First-principles data

MACE-MPA-0 (machine-learned potential) gives the barium aluminum tin oxide BaAl2SnO6 in #148 a Hill shear modulus of 45.53 GPa, a modulus of elasticity (Hill average) of 120.3 GPa, an elastic stiffness coefficient c11 of 246.8 GPa, an elastic stiffness coefficient c12 of 91.15 GPa, an elastic stiffness coefficient c13 of 45.61 GPa and an elastic stiffness coefficient c33 of 177.4 GPa.
PBEsol predicts that the yttrium lutetium oxide YLuO3 in #155 has a Hill shear modulus of 68.36 GPa, a modulus of elasticity (Hill average) of 178.6 GPa, an elastic stiffness coefficient c11 of 279.2 GPa, an elastic stiffness coefficient c12 of 139.9 GPa and an elastic stiffness coefficient c13 of 99.84 GPa.
PET-MAD-S 1.6 (machine-learned potential) gives the lithium copper bismuth sulfide Li2CuBiS4 in #121 a Hill shear modulus of 17.79 GPa, a modulus of elasticity (Hill average) of 46.93 GPa, an elastic stiffness coefficient c11 of 60.03 GPa, an elastic stiffness coefficient c12 of 41.80 GPa, an elastic stiffness coefficient c13 of 33.26 GPa and an elastic stiffness coefficient c33 of 54.67 GPa.
PET-MAD-S 1.6+D3(BJ) (machine-learned potential) gives LiGaTe2 in P-4m2 a Hill shear modulus of 15.82 GPa, a modulus of elasticity (Hill average) of 40.73 GPa, an elastic stiffness coefficient c11 of 70.43 GPa, an elastic stiffness coefficient c12 of 8.87 GPa, an elastic stiffness coefficient c13 of 21.26 GPa and an elastic stiffness coefficient c33 of 45.50 GPa.
MACE-MPA-0 (machine-learned potential) gives the lanthanum yttrium gallium germanide LaYGaGe in #38 a Hill shear modulus of 36.83 GPa, a modulus of elasticity (Hill average) of 92.04 GPa, a ν (Hill average) of 0.249, a longitudinal sound velocity vl (polycrystalline) of 4.268 km s⁻¹, a polycrystalline transverse sound velocity of 2.466 km s⁻¹ and a Debye characteristic temperature from elastic data of 277.4 K.
PET-OMat-S+D3(BJ) (machine-learned potential) gives the silver niobium sulfide Ag3NbS4 in #215 a Hill shear modulus of 12.06 GPa, a modulus of elasticity (Hill average) of 31.68 GPa, an elastic stiffness coefficient c11 of 62.49 GPa, an elastic stiffness coefficient c12 of 11.06 GPa, an elastic stiffness coefficient c44 of 6.87 GPa and a ν (Hill average) of 0.313.
rigid-ion Morse (force field) predicts that the barium strontium oxide BaSr2O3 in #71 has a Hill shear modulus of 21.86 GPa, a modulus of elasticity (Hill average) of 57.97 GPa, a ν (Hill average) of 0.326, a longitudinal sound velocity vl (polycrystalline) of 4.049 km s⁻¹, a polycrystalline transverse sound velocity of 2.058 km s⁻¹ and a Debye characteristic temperature from elastic data of 255.9 K.
rigid-ion Morse (force field) gives SnGe2O6 in #162 a Hill shear modulus of 136.6 GPa, a modulus of elasticity (Hill average) of 344.0 GPa, an elastic stiffness coefficient c11 of 454.5 GPa, an elastic stiffness coefficient c12 of 163.6 GPa, an elastic stiffness coefficient c13 of 142.8 GPa and an elastic stiffness coefficient c33 of 354.0 GPa.
LDA predicts that rock-salt yttrium(III) phosphide in #225 has a Hill shear modulus of 65.02 GPa, a modulus of elasticity (Hill average) of 159.2 GPa, an elastic stiffness coefficient c11 of 234.4 GPa, an elastic stiffness coefficient c12 of 27.23 GPa, an elastic stiffness coefficient c44 of 47.17 GPa and a highest Γ-point phonon frequency of the simulation cell of 295.2 1/cm.
PET-MAD-S 1.6 (machine-learned potential) gives the hafnium palladium nitride Hf2PdN in #194 a Hill shear modulus of 67.54 GPa, a modulus of elasticity (Hill average) of 179.7 GPa, an elastic stiffness coefficient c11 of 273.5 GPa, an elastic stiffness coefficient c12 of 106.7 GPa, an elastic stiffness coefficient c13 of 137.0 GPa and an elastic stiffness coefficient c33 of 285.4 GPa.
PET-OMat-S (machine-learned potential) predicts that NiPdIn4 in P4/mmm has a Hill shear modulus of 26.28 GPa, a modulus of elasticity (Hill average) of 70.40 GPa, an elastic stiffness coefficient c11 of 107.9 GPa, an elastic stiffness coefficient c12 of 55.40 GPa, an elastic stiffness coefficient c13 of 56.25 GPa and an elastic stiffness coefficient c33 of 106.8 GPa.
PBEsol predicts that Mg2CdZnS4 in I-42m has a Hill shear modulus of 20.91 GPa, a modulus of elasticity (Hill average) of 56.50 GPa, an elastic stiffness coefficient c11 of 80.19 GPa, an elastic stiffness coefficient c12 of 56.09 GPa, an elastic stiffness coefficient c13 of 54.84 GPa and an elastic stiffness coefficient c33 of 76.69 GPa.
MACE-MPA-0 (machine-learned potential) predicts that Cd2Sr2SiGe in #99 has a Hill shear modulus of 23.18 GPa, a modulus of elasticity (Hill average) of 59.10 GPa, an elastic stiffness coefficient c11 of 78.13 GPa, an elastic stiffness coefficient c12 of 26.57 GPa, an elastic stiffness coefficient c13 of 28.92 GPa and an elastic stiffness coefficient c33 of 68.86 GPa.
PBEsol gives Al2Si2S5O in #8 a Hill shear modulus of 47.90 GPa, a modulus of elasticity (Hill average) of 119.7 GPa, a highest Γ-point phonon frequency of the simulation cell of 730.5 1/cm, a ΔH_mix relative to AlSiO3 (P-31m) and AlSiS3 (P-31m) of 61.98 meV/atom, a ν (Hill average) of 0.250 and a longitudinal sound velocity vl (polycrystalline) of 7.239 km s⁻¹.
MACE-MPA-0 (machine-learned potential) predicts that the magnesium tin antimonide MgSn2Sb2 in #36 has a Hill shear modulus of 8.95 GPa, a modulus of elasticity (Hill average) of 23.93 GPa, a ν (Hill average) of 0.337, a longitudinal sound velocity vl (polycrystalline) of 2.503 km s⁻¹, a polycrystalline transverse sound velocity of 1.242 km s⁻¹ and a Debye characteristic temperature from elastic data of 135.2 K.
PET-OMAD-S (machine-learned potential) predicts that intermetallic PtAgZn6 in #187 has a Hill shear modulus of 39.48 GPa, a modulus of elasticity (Hill average) of 107.3 GPa, an elastic stiffness coefficient c11 of 181.1 GPa, an elastic stiffness coefficient c12 of 116.1 GPa, an elastic stiffness coefficient c13 of 88.86 GPa and an elastic stiffness coefficient c33 of 194.7 GPa.
PBEsol predicts that AlIn4As2Sb3 in #8 has a Hill shear modulus of 24.11 GPa, a modulus of elasticity (Hill average) of 62.18 GPa, a highest Γ-point phonon frequency of the simulation cell of 302.3 1/cm, a ν (Hill average) of 0.289, a hardness (Vickers, empirical estimate) of 3.641 GPa and a longitudinal sound velocity vl (polycrystalline) of 3.875 km s⁻¹.
PET-OMat-S+D3(BJ) (machine-learned potential) predicts that intermetallic MgTiRhGa in #216 has a Hill shear modulus of 56.90 GPa, a modulus of elasticity (Hill average) of 150.5 GPa, an elastic stiffness coefficient c11 of 168.7 GPa, an elastic stiffness coefficient c12 of 127.3 GPa, an elastic stiffness coefficient c44 of 108.8 GPa and a ν (Hill average) of 0.322.
PET-OMAD-S+D3(BJ) (machine-learned potential) gives the beryllium cadmium zinc sulfide BeCd2ZnS4 in #160 a Hill shear modulus of 23.41 GPa, a modulus of elasticity (Hill average) of 63.40 GPa, an elastic stiffness coefficient c11 of 99.24 GPa, an elastic stiffness coefficient c12 of 51.02 GPa, an elastic stiffness coefficient c13 of 52.59 GPa and an elastic stiffness coefficient c33 of 153.8 GPa.
PET-OMat-S (machine-learned potential) predicts that intermetallic ZrRh2Li in #123 has a Hill shear modulus of 55.59 GPa, a modulus of elasticity (Hill average) of 147.1 GPa, an elastic stiffness coefficient c11 of 192.8 GPa, an elastic stiffness coefficient c12 of 93.14 GPa, an elastic stiffness coefficient c13 of 119.5 GPa and an elastic stiffness coefficient c33 of 198.7 GPa.
SevenNet-l3i5 (machine-learned potential) gives the barium cadmium calcium selenide Ba2CdCaSe4 in #10 a Hill shear modulus of 14.00 GPa, a modulus of elasticity (Hill average) of 37.78 GPa, a ν (Hill average) of 0.349, a longitudinal sound velocity vl (polycrystalline) of 3.459 km s⁻¹, a polycrystalline transverse sound velocity of 1.666 km s⁻¹ and a Debye characteristic temperature from elastic data of 178.3 K.
PET-MAD-S 1.6 (machine-learned potential) predicts that Cd4ZnTe5 in Imm2 has a Hill shear modulus of 14.32 GPa, a modulus of elasticity (Hill average) of 38.31 GPa, a ν (Hill average) of 0.338, a longitudinal sound velocity vl (polycrystalline) of 3.208 km s⁻¹, a polycrystalline transverse sound velocity of 1.589 km s⁻¹ and a Debye characteristic temperature from elastic data of 164.3 K.
SevenNet-l3i5 (machine-learned potential) gives SrMg2Pt in R3m a Hill shear modulus of 14.85 GPa, a modulus of elasticity (Hill average) of 39.81 GPa, an elastic stiffness coefficient c11 of 69.67 GPa, an elastic stiffness coefficient c12 of 38.97 GPa, an elastic stiffness coefficient c13 of 27.42 GPa and an elastic stiffness coefficient c33 of 53.83 GPa.
MACE-MPA-0 (machine-learned potential) predicts that Mg2VO4 in C2/m has a Hill shear modulus of 42.13 GPa, a modulus of elasticity (Hill average) of 113.3 GPa, a ν (Hill average) of 0.345, a longitudinal sound velocity vl (polycrystalline) of 7.391 km s⁻¹, a polycrystalline transverse sound velocity of 3.595 km s⁻¹ and a Debye characteristic temperature from elastic data of 526.7 K.
MACE-MPA-0 (machine-learned potential) predicts that Mg3Zn2O5 in R-3m has a Hill shear modulus of 81.27 GPa, a modulus of elasticity (Hill average) of 208.4 GPa, an elastic stiffness coefficient c11 of 292.0 GPa, an elastic stiffness coefficient c12 of 98.62 GPa, an elastic stiffness coefficient c13 of 85.75 GPa and an elastic stiffness coefficient c33 of 309.6 GPa.
PBEsol predicts that MnP-type IrSi in Pnma has a Hill shear modulus of 95.38 GPa, a modulus of elasticity (Hill average) of 252.2 GPa, a ν (Hill average) of 0.322, a longitudinal sound velocity vl (polycrystalline) of 5.281 km s⁻¹, a polycrystalline transverse sound velocity of 2.706 km s⁻¹ and a Debye characteristic temperature from elastic data of 374.1 K.
PBEsol predicts that RbPS3 in Immm has a Hill shear modulus of 5.19 GPa, a modulus of elasticity (Hill average) of 13.37 GPa, a ν (Hill average) of 0.287, a longitudinal sound velocity vl (polycrystalline) of 2.578 km s⁻¹ and a polycrystalline transverse sound velocity of 1.409 km s⁻¹.
r2SCAN predicts that lutetium disilicate in #12 has a Hill shear modulus of 67.84 GPa, a modulus of elasticity (Hill average) of 178.1 GPa, a highest Γ-point phonon frequency of the simulation cell of 1114 1/cm, a ν (Hill average) of 0.313, a longitudinal sound velocity vl (polycrystalline) of 6.335 km s⁻¹ and a polycrystalline transverse sound velocity of 3.308 km s⁻¹. In the lab, it shows a Young's modulus of 198 GPa (beta (type C), ceramic, 300 K, nanoindentation).
PET-OMAD-S (machine-learned potential) predicts that the barium zinc silver silicide BaZn2AgSi in #107 has a Hill shear modulus of 14.81 GPa, a modulus of elasticity (Hill average) of 40.83 GPa, an elastic stiffness coefficient c11 of 100.2 GPa, an elastic stiffness coefficient c12 of 25.90 GPa, an elastic stiffness coefficient c13 of 56.11 GPa and an elastic stiffness coefficient c33 of 53.96 GPa.
PET-OMAD-S+D3(BJ) (machine-learned potential) predicts that HfTeS4 in #12 has a Hill shear modulus of 28.99 GPa, a modulus of elasticity (Hill average) of 70.69 GPa and a ν (Hill average) of 0.219.
HSE06 predicts that intermetallic Y3Ru2Au in #123 has a Hill shear modulus of 45.91 GPa, a modulus of elasticity (Hill average) of 120.5 GPa, an elastic stiffness coefficient c11 of 195.2 GPa, an elastic stiffness coefficient c12 of 47.12 GPa, an elastic stiffness coefficient c13 of 86.19 GPa and an elastic stiffness coefficient c33 of 138.4 GPa.
r2SCAN predicts that the barium rhodium tantalum oxide Ba2RhTaO6 in #225 has a Hill shear modulus of 101.6 GPa, a modulus of elasticity (Hill average) of 256.0 GPa, an elastic stiffness coefficient c11 of 346.7 GPa, an elastic stiffness coefficient c12 of 93.62 GPa and an elastic stiffness coefficient c44 of 87.65 GPa.